Calculated properties

Within PET-OMat-S (machine-learned potential), CdCN2 (cadmium cyanamide) (space group R-3m) (uniaxial strain ∥ [1-100]: +0.75%) is found to have an energy relative to the unstrained structure of 0.186 meV per atom and a uniaxial tensile stress (negative in compression) of 0.571 GPa. tetradymite-type Bi2Te2Se (space group R-3m) (+3% uniaxial strain along [1-100], other dimensions held) was studied in LDA, where its energy relative to the unstrained structure equals 7.095 meV per atom and its uniaxial tensile stress (negative in compression) equals 2.361 GPa. Within r2SCAN+rVV10, AlB3N4 (space group Cm) (uniaxial strain ∥ [100]: -0.8%) is found to have a lattice parameter along the a axis of 5.752 Å, a b lattice parameter of 2.595 Å, a length of lattice vector c of 9.129 Å, a volumetric mass density of 2.856 g/cm3, a mean nearest-neighbour distance of 1.512 Å and a minimum first-shell coordination distance d_min of B of 1.465 Å. Cu5Rh (space group R32) was studied in r²SCAN, where its room-temperature resistivity equals 6 μΩ cm. Within r²SCAN, TaPd2 (space group Immm) is found to have an electronic DOS in a window of about ±0.2 eV centered on the Fermi energy of 0.557 states/eV per atom, a mean magnitude of the group velocity on the Fermi surface of 5.361 10⁵ m/s, a direction-averaged Drude plasma frequency of 5.485 eV and a ρ_0λ averaged over transport directions of 9.780 10⁻¹⁶ Ω m². Within HSE06, Ge4SnSSe4 (space group R3m) (uniaxial strain ∥ [1-100]: +1.5%) is found to have a calculated lowest direct band-gap energy E_dir of 0.634 eV, an energy relative to the unstrained structure of 0.970 meV per atom and a uniaxial tensile stress (negative in compression) of 0.844 GPa. AlZn2 (space group Cmmm) was studied in HSE06, where its atomic volume equals 16 Å3/atom. ZnCdSSe (space group Cm) was studied in PET-OMat-S (machine-learned potential), where its enthalpy of formation equals -0.7 eV atom⁻¹. Within HISS, chalcopyrite zinc silicon nitride (ε_biax = +1% in the (110) plane) is found to have a calculated lowest direct band-gap energy E_dir of 5.510 eV, an energy relative to the unstrained structure of 3.034 meV per atom and a mean in-plane normal stress in the tension-positive convention of 4.771 GPa. Within PBEsol, AgYSeS (space group P3m1) (superlattice with 2/2 periodicity) is found to have an atomic volume of 24 Å3/atom. Within MACE-MPA-0 (machine-learned potential), monoclinic silver(I) carbonate (under 10 GPa pressure) is found to have an atomic volume of 12 Å3/atom. In experiments on Ag2CO3 (P21/m) at ambient pressure, the volume is 12.57 Å³/atom (diffraction). Within HSE12s, Al4SbBi3 (space group P-43m) (remark: without LO-TO splitting) is found to have a highest-frequency Γ mode without LO–TO splitting of 331 cm-1. Mn2Ta (space group I4/mmm) was studied in HSE06, where its lowest ω_opt(Γ) (< 0 if imaginary) equals 177.8 cm-1. Within PET-OMat-S+D3(BJ) (machine-learned potential), Al3As2N (space group Cmc21) is found to have an atomic volume of 17 Å3/atom. Within HSEsol, MnCr2S4 (manganese thiochromite) (space group P-1) (remark: doubtful) is found to have an atomic volume of 17 Å3/atom. In the lab, MnCr2S4 (Fd-3m) shows a volume of 18.45 Å³/atom (diffraction). Within PET-MAD-S 1.6 (machine-learned potential), pyrite platinum pernitride (ε_biax = +0.8% in the (001) plane) is found to have an energy relative to the unstrained structure of 2.663 meV per atom and a mean in-plane normal stress in the tension-positive convention of 5.665 GPa. Within r²SCAN, GaBa2SbO6 (space group Fm-3m) is found to have a G_VRH of 92.61 GPa, a VRH Young's modulus of 233.0 GPa, an elastic stiffness constant C11 of 240.0 GPa, an elastic stiffness constant C12 of 120.9 GPa and an elastic stiffness constant C44 of 124.5 GPa. Within r²SCAN, double perovskite YBa2SbO6 (remark: doubtful: two programs disagree under PBEsol) is found to have a lowest ω_opt(Γ) (< 0 if imaginary) of 21.88 cm-1. L10 FeNi (uniaxial strain ∥ [100]: -3%) was studied in EAM (force field), where its lowest ω_opt(Γ) (< 0 if imaginary) equals 355.6 cm-1. HfLaBa2O6 (space group C2/m) was studied in MACE-MPA-0 (machine-learned potential), where its incompressibility equals 98 GPa. In4PN2Sb (space group P-4m2) was studied in PET-OMAD-S (machine-learned potential) (remark: without LO-TO splitting), where its highest-frequency Γ mode without LO–TO splitting equals 448 cm-1. Within HSE06+D3(BJ), BiSbAlS4Br (space group Cm) (remark: without LO-TO splitting) is found to have a highest-frequency Γ mode without LO–TO splitting of 378 cm-1. ScHfIrCu (space group F-43m) was studied in r²SCAN, where its volumetric mass density equals 11.74 g/cm3, its mean nearest-neighbour distance equals 2.802 Å, its lattice parameter along the a axis equals 6.471 Å and its avg. NN distance at the Cu site (8 neighbors) equals 2.802 Å. Zr2SiAsTe2 (space group P-4m2) (ε_biax = +2.25% in the (001) plane) was studied in BEEF-vdW, where its electronic DOS in a window of about ±0.2 eV centered on the Fermi energy equals 0.250 states/eV per atom, its energy relative to the unstrained structure equals 11.57 meV per atom and its mean in-plane normal stress in the tension-positive convention equals 3.367 GPa. HfPt2O6 (space group P-31m) was studied in HSE06, where its calculated electronic band gap equals 3.3 eV. Zr2N2Te (space group P63/mmc) (at 10 GPa) was studied in r²SCAN, where its electronic DOS in a window of about ±0.2 eV centered on the Fermi energy equals 0.070 states/eV per atom. Within LDA, CoIrV (space group P63/mmc) (ε_biax = +1.5% in the (0001) plane) is found to have an electronic DOS in a window of about ±0.2 eV centered on the Fermi energy of 0.697 states/eV per atom, an energy relative to the unstrained structure of 10.80 meV per atom and a mean in-plane normal stress in the tension-positive convention of 9.945 GPa. Within r²SCAN, Cu4SnGeS6 (space group Cm) is found to have a lowest ω_opt(Γ) (< 0 if imaginary) of 60.65 cm-1. Within PBEsol, ZnCdS2 (space group Pmn21) is found to have an atomic volume of 22 Å3/atom. NaKH4N2 (space group Pm) was studied in AFQMC, where its cohesive energy (E_coh) equals 3.018 eV atom⁻¹. Within HSE06, CsPbGaCl6 (space group P312) is found to have a calculated electronic band gap of 4.6 eV. Cd3Mg2SSe4 (space group R3m) (ε_biax = +1.5% in the (0001) plane) was studied in PET-MAD-S 1.6 (machine-learned potential), where its atomic volume equals 28 Å3/atom.